- B₄NScZr₂ [R3m]: r²SCAN mean atomic volume 10.6 A^3/atom
- silicon nitride (Si₃N₄) [P4̄3m]: r²SCAN mean atomic volume 9.8 A^3/atom [observed: Si3N4 (P63/m): volume 10.40 Å³/atom (295 K, diffraction)]
- Ba3Y2Cu2PtO10 [C2/m]: r2SCAN+U mean atomic volume 14.4 A^3/atom [observed: volume 14.38 Å³/atom (diffraction)]
- Mo4Te5Se3 [Cm]: r2SCAN+rVV10 mean atomic volume 24.1 A^3/atom
- CoKO₂ [P2₁/c]: r2SCAN+U+rVV10 mean atomic volume 15.9 A^3/atom [observed: CoKO2 (P4/nmm): volume 14.36 Å³/atom (diffraction)]
- HoCuO3 [Pnma]: r2SCAN+U mean atomic volume 10.6 A^3/atom
- tungsten disulphide (WS₂) [P6̄2c]: r2SCAN+rVV10 mean atomic volume 18.9 A^3/atom [observed: WS2 (R3m): volume 17.74 Å³/atom (diffraction)]
- Ge₉Si [R3m]: r²SCAN mean atomic volume 22.5 A^3/atom